{"compound": "MgO2", "space_group": "Pa-3", "experimental value": "MgO2 (Pa-3): optical gap = 4.41 eV (nanostructure, UV-Vis absorption)", "method": "PBE0-1/3", "computed band gap [eV]": 8.1}
{"compound": "CeTaSbO", "space_group": "P4/nmm", "method": "HSE06", "computed band gap [eV]": 0.0}
{"compound": "low cristobalite (SiO2)", "experimental value": "SiO2 (phase not stated): band gap = 8.8 eV", "method": "HSE06", "computed band gap [eV]": 7.4}
{"compound": "GaNbO4", "space_group": "I-4m2, tetragonal", "method": "r²SCAN", "computed band gap [eV]": 2.2}
{"compound": "Cd2PtAg", "space_group": "P4/mmm, tetragonal", "system": "keeping the Mg2PtAg lattice", "method": "optB88-vdW", "computed band gap [eV]": 0.0}
{"compound": "In4GaAsBi4", "space_group": "Imm2", "system": "on the lattice of In4GaAsSb4", "method": "HISS+SOC", "computed band gap [eV]": 0.0}
{"compound": "Ba2MnTeO6", "space_group": "Fm-3m, cubic", "system": "(001) plane strained biaxially by -1.5%", "method": "PBEsol+DMFT", "remark": "not the ground state", "computed band gap [eV]": 2.2}
{"compound": "SrBi2O6", "space_group": "P-31m", "system": "+1.5% biaxial strain in the (10-10) plane", "experimental value": "unstrained SrBi2O6 (P-31m): optical gap = 2.0 eV (diffuse reflectance)", "method": "PBEsol", "computed band gap [eV]": 1.3}
{"compound": "hexagonal BN", "system": "uniaxial [1-100] strain of +0.75%", "experimental value": "unstrained BN (hexagonal, P63/mmc): band gap = 6.4 eV (approximate)", "method": "HSE06", "computed band gap [eV]": 5.5}
{"compound": "Mn2AlGe", "space_group": "I4mm", "system": "+2% uniaxial strain along [110]", "method": "AM05", "computed band gap [eV]": 0.0}
{"compound": "AlGeS2", "space_group": "R-3m, rhombohedral", "method": "optB88-vdW", "computed band gap [eV]": 0.0}
{"compound": "SrGeP2O8", "space_group": "C2/m, monoclinic", "method": "DD-RSH-CAM", "computed band gap [eV]": 9.1}
{"compound": "Ca3AsBrCl2", "space_group": "P4/mmm, tetragonal", "method": "HSE06", "computed band gap [eV]": 2.6}
{"compound": "AlN", "space_group": "F-43m, cubic", "system": "uniaxial [110] strain of -2%", "experimental value": "unstrained AlN (zincblende, F-43m): band gap = 5.34 eV", "method": "r2SCAN+rVV10", "computed band gap [eV]": 3.8}
{"compound": "MnCo2Al", "space_group": "Fm-3m", "system": "+1.6% biaxial strain in the (001) plane, other dimensions held", "method": "HSE12s", "computed band gap [eV]": 0.0}
{"compound": "AlY2LuO6", "space_group": "P3m1", "method": "PBEsol", "computed band gap [eV]": 3.3}
{"compound": "Pb5SSe3Te", "space_group": "I4mm", "system": "-1.5% uniaxial strain along [001]", "method": "HSE06", "computed band gap [eV]": 0.7}
{"compound": "PdSeO3", "space_group": "P21/m, monoclinic", "experimental value": "PdSeO3 (P21/m): optical gap = 2.71 eV (nanostructure, 2 layers, UV-vis absorption)", "method": "AK13", "computed band gap [eV]": 1.4}
{"compound": "tetragonal CsAgCl2", "experimental value": "CsAgCl2 (Cmcm): optical gap = 4.38 eV (powder, indirect, microcrystals grown with NaCl additive (Na/Ag = 0.5), Tauc plot)", "method": "PBEsol0", "computed band gap [eV]": 4.2}
{"compound": "Cs3RbI4", "space_group": "Cmmm, orthorhombic", "system": "keeping the Cs3RbBr4 lattice", "method": "WC", "computed band gap [eV]": 4.1}
{"compound": "AlO", "space_group": "Immm, orthorhombic", "system": "keeping the GaO lattice", "method": "HSE06", "computed band gap [eV]": 3.4}
{"compound": "RbZnAs", "space_group": "P4/nmm", "method": "HSE06", "computed band gap [eV]": 0.6}
{"compound": "Ca3PBr3", "space_group": "Pm-3m", "system": "-1% uniaxial strain along [001]", "method": "HSE06", "computed band gap [eV]": 2.5}
{"compound": "CaCdO2", "space_group": "P3121", "experimental value": "Cd0.5Ca0.5O (alloy, Fm-3m): optical gap = 2.83 eV", "method": "PBEsol0+SOC", "computed band gap [eV]": 3.6}
{"compound": "Pt2AgZn", "space_group": "Pmm2", "method": "PBEsol", "computed band gap [eV]": 0.0}
{"compound": "CsLiCdSe2", "space_group": "I-4m2", "system": "on the lattice of CsLiCdS2", "method": "HSE06", "computed band gap [eV]": 2.9}
{"compound": "RbKLi2Te2", "space_group": "P4mm, tetragonal", "method": "HSE06", "computed band gap [eV]": 3.1}
{"compound": "Sr2HfO4", "space_group": "Pbam, orthorhombic", "system": "(001) plane strained biaxially by +1.5%", "method": "N12-SX", "computed band gap [eV]": 5.2}
{"compound": "Cs3VO4", "space_group": "Imm2", "system": "on the lattice of Tl3VO4", "method": "HISS", "computed band gap [eV]": 6.3}
{"compound": "Ti2ReB2", "space_group": "P4/mbm, tetragonal", "method": "HSE06", "computed band gap [eV]": 0.0}
{"compound": "Ga2Te5", "space_group": "I4/m, tetragonal", "system": "strained +1.2% in shear between [001] and [110]", "experimental value": "Ga2Te5 (I4/m): smallest direct gap = 1.36 eV (film, optical absorption corrected for scattering)", "method": "HSE06", "computed band gap [eV]": 1.6}
{"compound": "Y4Se3O4", "space_group": "Amm2", "method": "PBEsol0", "remark": "doubtful: the k-mesh, or the interpolation on it, may be too coarse", "computed band gap [eV]": 2.8}